1. monoclinic Li₄NiGeO₆ (C2, monoclinic): HSE06 computed direct gap Eg^dir 3.56 eV, computed energy gap including spin-orbit interaction 3.18 eV
2. LiZnPS4 (I-4): HSE06 computed direct gap Eg^dir 4.30 eV, computed energy gap including spin-orbit interaction 3.85 eV; vs experimental value: band gap = 3.38 eV (powder, optical gap)